Computed values

compound & symmetry & case & functional & volume per atom [Å³/atom] & measured \\
\hline
monoclinic WMn$_3$B$_4$ & Cm, No. 8 & - & r2SCAN & 9.1 & - \\
RhV2O5F & Pmn21 & - & r2SCAN & 10.3 & - \\
tetragonal Ba$_4$Mg$_2$Ta$_2$O$_{11}$ & I4/mmm, No. 139 & NSP calculation & r2SCAN & 14.3 & - \\
monoclinic ordered Ba$_{0.5}$Sr$_{0.5}$HgO$_2$ & C2/m, No. 12 & - & r²SCAN+rVV10 & 21.6 & - \\
orthorhombic Li$_3$Mg$_2$Cr$_3$O$_8$ & F222, No. 22 & - & PBEsol & 8.6 & - \\
hexagonal ThMn$_2$Co$_3$ & P6/mmm, No. 191 & - & r2SCAN & 15.2 & - \\
orthorhombic PNCl$_2$ & Pna2$_1$, No. 33 & - & rev-vdW-DF2 & 22.5 & PNCl2 (Pnma): volume 22.48 Å³/atom (120 K, diffraction) \\
triclinic (C$_3$H$_7$N$_2$S$_3$)(SCN) & P1, No. 1 & - & r²SCAN+D4 & 13.9 & - \\
Nb2MnB2 & P4/mbm & - & r2SCAN & 11.5 & - \\
tetragonal Ag$_2$BaSiSe$_4$ & I$\bar{4}$2m, No. 121 & - & r²SCAN+rVV10 & 25.7 & - \\
Fe2GaVO6 & R3 & - & r²SCAN+U & 10.1 & - \\
tetragonal V$_3$Be$_2$ & P4/mbm, No. 127 & - & r2SCAN & 11.4 & - \\
tetragonal FeO$_2$ & I$\bar{4}$2d, No. 122 & - & r2SCAN & 14.8 & FeO2 (P1): volume 14.21 Å³/atom (diffraction) \\
triclinic Ba$_9$Hf$_7$O$_{21}$(OH)$_4$ & P1, No. 1 & - & HSE06 & 14.1 & - \\
monoclinic BaSb$_2$ & P2$_1$/m, No. 11 & - & r2SCAN & 36.2 & - \\
orthorhombic Cr$_2$SiO$_4$ & Fddd, No. 70 & - & r²SCAN+rVV10 & 10.7 & volume 10.89 Å³/atom (diffraction) \\
tetragonal Li$_2$CaTa$_2$O$_7$ & I4/mmm, No. 139 & - & r2SCAN & 11.7 & - \\
triclinic Ba$_2$EuBiO$_6$ & P$\bar{1}$, No. 2 & - & r²SCAN+rVV10 & 16.1 & - \\
t-ZrO$_2$ & - & - & HSE06 & 11.2 & volume 11.13 Å³/atom (diffraction) \\
K2CoBr4 & P21/m & - & r²SCAN+rVV10 & 31.8 & - \\
alpha-Y$_2$TiO$_5$ & - & - & HSE06 & 13.3 & - \\
orthorhombic K$_3$VSe$_4$ & Cmc2$_1$, No. 36 & - & PBE & 32.7 & - \\
trigonal Ca$_4$CoO$_5$ & P3m1, No. 156 & - & r2SCAN & 13.4 & - \\
InSb & R-3m & - & r²SCAN+rVV10 & 35.0 & InSb (F-43m): volume 34.12 Å³/atom (diffraction) \\